{"formula": "V₃Li₅O₈", "sg": "C2", "xc": "r²SCAN", "maximum atomic magnetic moment μ_max [μB]": 1.11, "Js [T]": 0.17, "energy advantage of parallel spin alignment over the best alternative arrangement [meV per magnetic atom]": -16}
{"formula": "Na2FeO2(OH)", "sg": "Cc", "xc": "r²SCAN", "maximum atomic magnetic moment μ_max [μB]": 3.56, "Js [T]": 0.00, "energy advantage of parallel spin alignment over the best alternative arrangement [meV per magnetic atom]": -186}
{"formula": "Li2ReO4", "sg": "I41md", "xc": "r²SCAN", "maximum atomic magnetic moment μ_max [μB]": 0.38, "Js [T]": 0.18, "energy advantage of parallel spin alignment over the best alternative arrangement [meV per magnetic atom]": 3}
{"formula": "Ni₂CuF₆", "sg": "P4₂/mnm", "xc": "r²SCAN", "maximum atomic magnetic moment μ_max [μB]": 1.69, "Js [T]": 0.00, "energy advantage of parallel spin alignment over the best alternative arrangement [meV per magnetic atom]": -32}
{"formula": "Cs3Mn2F9", "sg": "C2", "xc": "r²SCAN+U+rVV10", "remark": "the magnetic order is undecided", "maximum atomic magnetic moment μ_max [μB]": 3.21, "Js [T]": 0.37, "energy advantage of parallel spin alignment over the best alternative arrangement [meV per magnetic atom]": 0.0}
{"formula": "CuNi2O3", "sg": "C2/m", "xc": "r²SCAN+U", "maximum atomic magnetic moment μ_max [μB]": 1.65, "Js [T]": 0.00}
{"formula": "GeRuO₄", "sg": "I4₁md", "xc": "r²SCAN", "maximum atomic magnetic moment μ_max [μB]": 0.98, "Js [T]": 0.00}
{"formula": "Ni₂(OH)₄·H₂O", "sg": "P1", "xc": "r²SCAN+rVV10", "maximum atomic magnetic moment μ_max [μB]": 1.67, "Js [T]": 0.00, "energy advantage of parallel spin alignment over the best alternative arrangement [meV per magnetic atom]": -1}
{"formula": "CuMn₆Rb₂P₅", "sg": "I4mm", "xc": "r²SCAN", "maximum atomic magnetic moment μ_max [μB]": 3.81, "Js [T]": 0.00, "abs(P(EF)) [%]": 0.0, "energy advantage of parallel spin alignment over the best alternative arrangement [meV per magnetic atom]": -390}
{"formula": "FeGe₂S₅", "sg": "C222₁", "xc": "r²SCAN", "maximum atomic magnetic moment μ_max [μB]": 3.16, "Js [T]": 0.00, "energy advantage of parallel spin alignment over the best alternative arrangement [meV per magnetic atom]": -187}
{"formula": "GaPtNp", "sg": "P2₁3", "xc": "r²SCAN", "remark": "the magnetic order is undecided", "maximum atomic magnetic moment μ_max [μB]": 3.78, "Js [T]": 0.00, "abs(P(EF)) [%]": 0.0, "energy advantage of parallel spin alignment over the best alternative arrangement [meV per magnetic atom]": -2}
{"formula": "VMgP₂O₇", "sg": "C2", "xc": "r²SCAN+U", "maximum atomic magnetic moment μ_max [μB]": 2.27, "Js [T]": 0.00, "energy advantage of parallel spin alignment over the best alternative arrangement [meV per magnetic atom]": -1}
{"formula": "Cs2HgMnF6", "sg": "Fm-3m", "xc": "r²SCAN+U", "maximum atomic magnetic moment μ_max [μB]": 4.22, "Js [T]": 0.00, "energy advantage of parallel spin alignment over the best alternative arrangement [meV per magnetic atom]": -16}
{"formula": "Y6FeTe2", "sg": "P-62m", "xc": "GGA-PBE", "maximum atomic magnetic moment μ_max [μB]": 1.60, "Js [T]": 0.03, "abs(P(EF)) [%]": 15, "energy advantage of parallel spin alignment over the best alternative arrangement [meV per magnetic atom]": 14}
{"formula": "VNb₂O₆", "sg": "P2₁/c", "xc": "r²SCAN+U", "maximum atomic magnetic moment μ_max [μB]": 2.05, "Js [T]": 0.00, "energy advantage of parallel spin alignment over the best alternative arrangement [meV per magnetic atom]": -12.3}
{"formula": "Al₅Ir₈Mn₃", "sg": "Pm-3m", "xc": "r²SCAN", "maximum atomic magnetic moment μ_max [μB]": 3.81, "Js [T]": 0.00, "abs(P(EF)) [%]": 0.0, "energy advantage of parallel spin alignment over the best alternative arrangement [meV per magnetic atom]": -33}
{"formula": "GdTeO₃F", "sg": "P2₁/m", "xc": "r²SCAN", "remark": "the magnetic order is undecided", "maximum atomic magnetic moment μ_max [μB]": 6.85, "Js [T]": 0.74, "energy advantage of parallel spin alignment over the best alternative arrangement [meV per magnetic atom]": 0.0}
{"formula": "CdCl2-type CoCl2", "sg": "R-3m", "experimental value": "ordered moment 3.1 μB (rhombohedral, for Co, neutron diffraction)", "xc": "r²SCAN+rVV10", "maximum atomic magnetic moment μ_max [μB]": 2.60, "Js [T]": 0.00, "energy advantage of parallel spin alignment over the best alternative arrangement [meV per magnetic atom]": -1}
{"formula": "Li3Gd2NiSn2", "sg": "Pn-3m", "xc": "r²SCAN", "maximum atomic magnetic moment μ_max [μB]": 7.19, "Js [T]": 0.00, "abs(P(EF)) [%]": 0.0, "energy advantage of parallel spin alignment over the best alternative arrangement [meV per magnetic atom]": -37}
{"formula": "VKS₂", "sg": "R-3m", "xc": "r²SCAN", "remark": "the magnetic order is undecided", "maximum atomic magnetic moment μ_max [μB]": 1.78, "Js [T]": 0.28, "energy advantage of parallel spin alignment over the best alternative arrangement [meV per magnetic atom]": 0.0}
{"formula": "Cu₄Na₅O₉", "sg": "C2/m", "xc": "r²SCAN", "maximum atomic magnetic moment μ_max [μB]": 0.82, "Js [T]": 0.00, "energy advantage of parallel spin alignment over the best alternative arrangement [meV per magnetic atom]": -82}
{"formula": "CrBaSiS₄", "sg": "I-4", "xc": "r²SCAN+rVV10", "maximum atomic magnetic moment μ_max [μB]": 3.33, "Js [T]": 0.00, "energy advantage of parallel spin alignment over the best alternative arrangement [meV per magnetic atom]": -2}
{"formula": "MnLi₂SiO₄", "sg": "Pm", "xc": "r²SCAN+U", "maximum atomic magnetic moment μ_max [μB]": 4.00, "Js [T]": 0.00, "energy advantage of parallel spin alignment over the best alternative arrangement [meV per magnetic atom]": -71.4}
{"formula": "Pd₂MnLiO₆", "sg": "C2/m", "xc": "r²SCAN+U", "maximum atomic magnetic moment μ_max [μB]": 2.66, "Js [T]": 0.00, "abs(P(EF)) [%]": 0.0, "energy advantage of parallel spin alignment over the best alternative arrangement [meV per magnetic atom]": -18}
{"formula": "OsLa₂LiO₆", "sg": "P2₁/c", "experimental value": "ordered moment 1.81 μB (powder, for Os, 3.5 K, neutron diffraction)", "xc": "r²SCAN", "maximum atomic magnetic moment μ_max [μB]": 1.33, "Js [T]": 0.00, "energy advantage of parallel spin alignment over the best alternative arrangement [meV per magnetic atom]": -22}
{"formula": "NiFeTe2", "sg": "P-3m1", "xc": "r²SCAN", "maximum atomic magnetic moment μ_max [μB]": 3.09, "Js [T]": 0.30, "abs(P(EF)) [%]": 23, "energy advantage of parallel spin alignment over the best alternative arrangement [meV per magnetic atom]": 11}
{"formula": "Pd₂CoF₉", "sg": "C2", "xc": "r²SCAN+U", "maximum atomic magnetic moment μ_max [μB]": 2.64, "Js [T]": 0.16, "energy advantage of parallel spin alignment over the best alternative arrangement [meV per magnetic atom]": 5}
{"formula": "Sn₂CrNaS₆", "sg": "P-31m", "xc": "r²SCAN+rVV10", "maximum atomic magnetic moment μ_max [μB]": 2.72, "Js [T]": 0.00, "energy advantage of parallel spin alignment over the best alternative arrangement [meV per magnetic atom]": -30.2}
{"formula": "Sc5Re2O12", "sg": "C2/m", "xc": "GGA-PBE", "maximum atomic magnetic moment μ_max [μB]": 0.19, "Js [T]": 0.00, "energy advantage of parallel spin alignment over the best alternative arrangement [meV per magnetic atom]": -5}
{"formula": "TaCrAlO₆", "sg": "P4₂nm", "xc": "r²SCAN+U", "maximum atomic magnetic moment μ_max [μB]": 1.77, "Js [T]": 0.26, "energy advantage of parallel spin alignment over the best alternative arrangement [meV per magnetic atom]": 3.8}
{"formula": "Co₂AsO₆", "sg": "Pnn2", "xc": "r²SCAN+U", "maximum atomic magnetic moment μ_max [μB]": 0.83, "Js [T]": 0.14, "energy advantage of parallel spin alignment over the best alternative arrangement [meV per magnetic atom]": 0.9}
{"formula": "VOF", "sg": "Pca2₁", "xc": "GGA-PBE", "maximum atomic magnetic moment μ_max [μB]": 1.52, "Js [T]": 0.70, "energy advantage of parallel spin alignment over the best alternative arrangement [meV per magnetic atom]": 3}